Calculated properties

ordered Mg$_{0.5}$Zn$_{0.5}$O [R3m], biaxial ε$_{∥}$ = +2.4%, (0001) plane / r²SCAN+D3(BJ)-ATM / theoretical minimum direct band gap: 2.171 eV; vs expt.: Mg0.5Zn0.5O (alloy, P63mc): band gap = 4.5 eV (film)
O$_{9}$Pb$_{3}$Ti$_{2}$Zr [Cmm2] / rev-vdW-DF2+U / theoretical minimum direct band gap: 2.959 eV
hexagonal boron nitride, under uniaxial strain of +1.5% in the [1-100] direction / HSE / theoretical minimum direct band gap: 4.766 eV; vs expt.: BN (hexagonal (layered), P63/mmc): smallest direct gap = 6.42 eV (film, 300 K, photocurrent excitation spectroscopy)
ordered ZnS$_{0.75}$Te$_{0.25}$ [Cm], under 2 GPa pressure / HSE06@PBE / theoretical minimum direct band gap: 1.785 eV
ordered W$_{0.5}$Mo$_{0.5}$Se$_{2}$ [Pmmn], under uniaxial strain of +1% in the [010] direction / GW (G0W0 from PBEsol) / theoretical minimum direct band gap: 1.390 eV; vs expt.: unstrained W0.5Mo0.5Se2 (alloy, P63/mmc): smallest direct gap = 1.56 eV (optical absorption at room temperature)
ordered In$_{0.5}$Ga$_{0.5}$N [Cm], under uniaxial strain of +0.5% in the [010] direction / LDA / theoretical minimum direct band gap: 0.420 eV; vs expt.: In0.5Ga0.5N (alloy, wurtzite, P63mc): band gap = 1.75 eV (film, 295 K, optical absorption)
anti-Ruddlesden-Popper Ca$_{4}$OP$_{2}$, in the Ca$_{4}$As$_{2}$O lattice / HSE06@PBE / theoretical minimum direct band gap: 2.564 eV
ordered Si$_{0.5}$Ge$_{0.5}$O$_{2}$ [Cmmm], (001)-plane biaxial strain: -2.25%, cell clamped out of plane / GW (G0W0 from PBE) / theoretical minimum direct band gap: 6.280 eV
K2NiF4-type barium orthostannate, (001)-plane biaxial strain: -3.6%, cell clamped out of plane / GLLB-SC / theoretical minimum direct band gap: 5.780 eV
AsB$_{2}$Ga$_{2}$N$_{3}$ [Pmm2], under 3 GPa pressure / HSE06@PBE / theoretical minimum direct band gap: 1.372 eV
10H-zinc sulphide, under 1.5 GPa pressure / PBEsol0 / theoretical minimum direct band gap: 3.889 eV; vs expt.: ZnS (sphalerite, F-43m) at ambient pressure: band gap = 3.7 eV (0 K)
ordered Ga$_{1.5}$Al$_{0.5}$O$_{3}$ [Cm], +2% uniaxial deformation along [010], cell otherwise fixed / GGA-PBEsol / theoretical minimum direct band gap: 2.511 eV; vs expt.: Ga1.5Al0.5O3 (alloy, monoclinic beta, C2/m): band gap = 5.15 eV (film, XPS energy loss onset)
orthorhombic tin monoselenide [Pnma], under uniaxial strain of +2.25% in the [010] direction / PBE0@PBE / theoretical minimum direct band gap: 1.776 eV; vs expt.: unstrained SnSe (orthorhombic layered Pmcn, Pnma): smallest direct gap = 1.05 eV (300 K, polarised white-light reflection/transmission)
cubic calcium titanate, biaxial ε$_{∥}$ = +2%, (001) plane / HSEsol / theoretical minimum direct band gap: 3.718 eV; vs expt.: unstrained CaTiO3 (orthorhombic perovskite, Pnma): smallest direct gap = 3.5 eV (Gamma-Gamma, approximate)
thallium(I) chloride (TlCl) [Fm-3m] / WC / theoretical minimum direct band gap: 2.450 eV; vs expt.: TlCl (Pm-3m): smallest direct gap = 3.42 eV
cadmium selenate (CdSeO$_{4}$) [Cmcm], under uniaxial strain of +2.25% in the [100] direction / HSE06@PBE / theoretical minimum direct band gap: 3.818 eV
GeSi3 [R3m], -2% biaxial strain in the (0001) plane / HSE03 / theoretical minimum direct band gap: 1.924 eV
HfTiO4 [P21212], +4.5% shear strain between [100] and [010] / r²SCAN / theoretical minimum direct band gap: 3.123 eV
ordered Mg$_{0.5}$Cd$_{0.5}$S [P3m1], under uniaxial strain of -2% in the [11-20] direction / PBE0@PBE / theoretical minimum direct band gap: 3.628 eV
ordered BaZr$_{0.5}$Ti$_{0.5}$O$_{3}$ [P4/mmm] / GGA-PBE / theoretical minimum direct band gap: 1.988 eV
InAl5P2As4 [Pmm2], -2.4% biaxial strain in the (010) plane / r²SCAN / theoretical minimum direct band gap: 1.307 eV
aluminum oxyfluoride (AlOF) [Pmmn] / HSE06@PBE / theoretical minimum direct band gap: 7.395 eV
CuAu-ordered Ga$_{0.5}$Al$_{0.5}$As / PW91 / theoretical minimum direct band gap: 0.836 eV
ordered Li$_{0.5}$K$_{0.5}$Br [P4/mmm] / HSE06@PBE / theoretical minimum direct band gap: 4.350 eV
ordered In$_{0.5}$Al$_{0.5}$Sb [P3m1], under uniaxial strain of +1% in the [11-20] direction / GW (G0W0 from PBE) / theoretical minimum direct band gap: 0.874 eV
galena (lead(II) sulfide) [Fm-3m], (001)-plane biaxial strain: +1%, cell clamped out of plane / GW (G0W0 from PBE) / theoretical minimum direct band gap: 0.885 eV; vs expt.: unstrained PbS (rocksalt, Fm-3m): smallest direct gap = 0.41 eV (300 K, direct)
Zr3TiO8 [P-4m2], at 2 GPa / GGA-PBEsol / theoretical minimum direct band gap: 2.324 eV
Cs$_{2}$HfS$_{3}$ [P2$_{1}$/m], under uniaxial strain of -0.75% in the [001] direction / HSE06@PBE / theoretical minimum direct band gap: 2.545 eV
Sr2HfPbO6 [P4/mmm] / HSE06@PBE / theoretical minimum direct band gap: 2.790 eV
Cs6OCl4 [R-3c], +1.6% uniaxial strain along [11-20], other dimensions held / PBE0@PBE / theoretical minimum direct band gap: 4.423 eV
ordered WS$_{0.5}$Se$_{1.5}$, 2D sheet / GGA-PBE / theoretical minimum direct band gap: 1.695 eV
CaCdO$_{4}$Zn$_{2}$ [Amm2] / HSE / theoretical minimum direct band gap: 2.365 eV